Crystal  Symmetry  System  Functional  Result  measured
VSn2Se6  -  2D sheet  DFT-PBE  lattice constant a 3.665 Å; lattice constant b 20.03 Å; mean distance to the nearest neighbour 2.605 Å; height between the outermost atoms 3.293 Å; shortest distance from Se to its first shell of neighbours 2.508 Å; longest distance from Se to its first shell of neighbours 2.780 Å  -
ordered ZnSe0.5Te0.5  R3m  +2% uniaxial strain along [0001]  DFT-r2SCAN  lattice constant a 4.150 Å; lattice constant c 20.80 Å; density 5.415 g/cm³; mean distance to the nearest neighbour 2.516 Å; shortest distance from Se to its first shell of neighbours 2.472 Å; longest distance from Se to its first shell of neighbours 2.522 Å  -
TaHfVC3  P-3m1  -1.6% uniaxial strain along [0001]  DFT-PBE  lattice constant a 3.168 Å; lattice constant c 15.00 Å; density 11.37 g/cm³; mean distance to the nearest neighbour 2.192 Å; shortest distance from Hf to its first shell of neighbours 2.252 Å; longest distance from Hf to its first shell of neighbours 2.305 Å  -
ordered MoSe0.5S1.5  -  2D sheet, -0.8% uniaxial strain along a shortest lattice vector  DFT-PBEsol  lattice constant a 6.286 Å; lattice constant b 11.00 Å; mean distance to the nearest neighbour 2.407 Å; height between the outermost atoms 3.446 Å; shortest distance from Se to its first shell of neighbours 2.512 Å; longest distance from Se to its first shell of neighbours 2.521 Å  -
Mn3LiKO7  Fmmm  -  PBE+U  lattice constant a 5.723 Å; lattice constant b 11.39 Å; lattice constant c 16.09 Å  -
B11 AgTi  -  -0.8% biaxial strain in the (110) plane  DFT-r2SCAN  lattice constant a 2.904 Å; lattice constant c 8.084 Å; density 7.587 g/cm³; mean distance to the nearest neighbour 2.833 Å; shortest distance from Ag to its first shell of neighbours 2.892 Å; longest distance from Ag to its first shell of neighbours 2.931 Å  unstrained AgTi (P4/nmm): a = 2.903 Å
Ti3Al  P63/mmc  -  DFT-PBEsol  lattice constant a 5.683 Å; lattice constant c 4.601 Å; density 4.402 g/cm³; mean distance to the nearest neighbour 2.793 Å; shortest distance from Ti to its first shell of neighbours 2.788 Å; longest distance from Ti to its first shell of neighbours 2.894 Å  a = 5.77, c = 4.62 Å (DO19), density = 4.2 g/cm³
Li3SbNi2O6  C2/c  -0.75% biaxial strain in the (100) plane  DFT-PBE  lattice constant a 10.02 Å; lattice constant b 9.011 Å; lattice constant c 5.224 Å; density 5.051 g/cm³; mean distance to the nearest neighbour 2.003 Å; shortest distance from Li to its first shell of neighbours 1.978 Å  -
Ga2B3N4As  R3m  -1.2% biaxial strain in the (0001) plane  PBE+D3(BJ)  lattice constant a 2.686 Å; lattice constant c 44.35 Å; density 5.442 g/cm³; mean distance to the nearest neighbour 1.717 Å; shortest distance from Ga to its first shell of neighbours 1.831 Å; longest distance from Ga to its first shell of neighbours 2.016 Å  -
Au2P3  C2/m  at 3 GPa  DFT-PBE  lattice constant a 5.862 Å; lattice constant b 14.49 Å; lattice constant c 4.686 Å; density 8.581 g/cm³; mean distance to the nearest neighbour 2.260 Å; shortest distance from Au to its first shell of neighbours 2.343 Å  Au2P3 (C2/m): a = 5.863, b = 14.439, c = 4.674 Å (X-ray diffraction, on the paper's own axes)
Nb2CSn MAX phase  P6_3/mmc  -  DFT-r2SCAN  lattice constant a 3.263 Å; lattice constant c 13.79 Å; density 8.268 g/cm³; mean distance to the nearest neighbour 2.396 Å  a = 3.241, c = 13.802 Å, density = 8.4 g/cm³
Ni2CoRuSi8  P2/m  at 2.5 GPa  DFT-PBE  lattice constant a 6.717 Å; lattice constant b 3.807 Å; lattice constant c 6.728 Å; density 5.167 g/cm³; mean distance to the nearest neighbour 2.326 Å  -